YCu₄Zn₂ (I4/mmm, No. 139), (001)-plane biaxial strain: +2.25%
functional: hybrid DFT (HSE06)
remark: without LO-TO splitting
top zone-centre optical mode: 259 1/cm

Ti₅Ir (Cmmm, No. 65)
functional: hybrid DFT (HSE06)
remark: without LO-TO splitting
top zone-centre optical mode: 274 1/cm

Ba₄Y₃BiO₁₀ (P1, No. 1)
functional: DFT (r2SCAN)
remark: without LO-TO splitting
top zone-centre optical mode: 633 1/cm

GeNb₃C₃Sn (R3m, No. 160)
functional: hybrid DFT (HSE06)
remark: without LO-TO splitting
top zone-centre optical mode: 636 1/cm

solid hydrogen peroxide (HO) (P4₁2₁2, No. 92)
functional: PET-OMat-S+D3(BJ) (machine-learned potential)
remark: without LO-TO splitting
top zone-centre optical mode: 3147 1/cm

Hf2Si (I4/mcm), -1.2% biaxial strain in the (001) plane
functional: DFT (r2SCAN)
remark: without LO-TO splitting
top zone-centre optical mode: 361 1/cm

Mg4RhCd (P4/mmm)
functional: DFT-PBEsol
remark: without LO-TO splitting
top zone-centre optical mode: 349 1/cm

SrMn2Bi2 (P-3m1)
functional: DFT (r2SCAN)
remark: not the ground state; without LO-TO splitting
top zone-centre optical mode: 165 1/cm

delta′-dititanium nitride, +2% (001) biaxial strain, out-of-plane dimension fixed
functional: DFT (r2SCAN)
remark: without LO-TO splitting
top zone-centre optical mode: 624 1/cm

Ge2BiGaTe5 (Cm), on the lattice of Ge2BiSbTe5
functional: DFT (r2SCAN)
remark: without LO-TO splitting
top zone-centre optical mode: 190 1/cm

Nb2Ta (C2/m), +0.5% uniaxial strain along [100]
functional: hybrid DFT (HSE06)
remark: without LO-TO splitting
top zone-centre optical mode: 192 1/cm

orthorhombic perovskite BTO, +0.75% shear, axes [001] and [010]
functional: DFT-PBEsol
remark: without LO-TO splitting
top zone-centre optical mode: 519 1/cm
experiment: unstrained BaTiO3 (Amm2): highest zone-centre phonon = 532 cm⁻¹ (Raman scattering)

BiMoN₃ (Cmcm, No. 63), (001)-plane biaxial strain: -1%
functional: DFT-PBEsol
remark: without LO-TO splitting
top zone-centre optical mode: 866 1/cm

orthorhombic mercury(II) oxide
functional: r²SCAN+D3(BJ)
remark: without LO-TO splitting
top zone-centre optical mode: 592 1/cm

Li₂Nb₂Se₃S (P3m1, No. 156), ε_[112̄0] = -3%, uniaxial
functional: DFT (r2SCAN)
remark: without LO-TO splitting
top zone-centre optical mode: 422 1/cm

Cs4TlI4Cl (I4)
functional: DFT-PBEsol
remark: without LO-TO splitting
top zone-centre optical mode: 110 1/cm

KSbS2 (C2/c), -1.5% uniaxial strain along [010]
functional: DFT-PBEsol
remark: without LO-TO splitting
top zone-centre optical mode: 320 1/cm

cadmium(II) fluoride (CdF₂) (P3m1, No. 156)
functional: HSE06+D3(BJ)
remark: without LO-TO splitting
top zone-centre optical mode: 331 1/cm
experiment: CdF2 (Fm-3m): highest zone-centre phonon = 315 cm⁻¹ (300 K, Raman scattering)

Pd₂CuIn (P4/mmm, No. 123)
functional: hybrid DFT (HSE06)
remark: without LO-TO splitting
top zone-centre optical mode: 199 1/cm

Li₂Ga (Cmcm, No. 63), ε_[010] = -2%, uniaxial
functional: DFT (r2SCAN)
remark: without LO-TO splitting
top zone-centre optical mode: 428 1/cm

V₃Rh₂Pt (P4/mmm, No. 123)
functional: DFT-PBEsol
remark: without LO-TO splitting
top zone-centre optical mode: 291 1/cm

Mg₂NiAg (Fm3̄m, No. 225)
functional: DFT-PBEsol
remark: without LO-TO splitting
top zone-centre optical mode: 283 1/cm

Sr₂Pd₃ (Immm, No. 71)
functional: DFT (r2SCAN)
remark: without LO-TO splitting
top zone-centre optical mode: 181 1/cm

NbIr4 (I4/m)
functional: hybrid DFT (HSE06)
remark: without LO-TO splitting
top zone-centre optical mode: 195 1/cm

MgSO4 (Cmcm)
functional: DFT-PBEsol
remark: without LO-TO splitting
top zone-centre optical mode: 1206 1/cm
experiment: MgSO4 (Pnma): highest zone-centre phonon = 1256 cm⁻¹ (powder, Raman spectroscopy)

CaZn₇O₈ (P3m1, No. 156), (101̄0)-plane biaxial strain: +2.25%
functional: DFT-PBEsol
remark: without LO-TO splitting
top zone-centre optical mode: 536 1/cm

La₄AsPI₄ (C2/m, No. 12)
functional: r²SCAN+D3(BJ)
remark: without LO-TO splitting
top zone-centre optical mode: 259 1/cm

SrYGa (I4/mmm, No. 139)
functional: PET-OMAD-S (machine-learned potential)
remark: without LO-TO splitting
top zone-centre optical mode: 161 1/cm

MgZnHgO₃ (P2/m, No. 10), ε_[001] = +2%, uniaxial
functional: DFT (r2SCAN)
remark: without LO-TO splitting
top zone-centre optical mode: 677 1/cm

SnIn₄Se₇ (P3̄m1, No. 164)
functional: r²SCAN+rVV10
remark: without LO-TO splitting
top zone-centre optical mode: 203 1/cm

Ga₄Te₂SeS (R3m, No. 160)
functional: HSE06+D3
remark: without LO-TO splitting
top zone-centre optical mode: 307 1/cm

CsInO₂ (R3̄m, No. 166)
functional: PBEsol+D3
remark: without LO-TO splitting
top zone-centre optical mode: 460 1/cm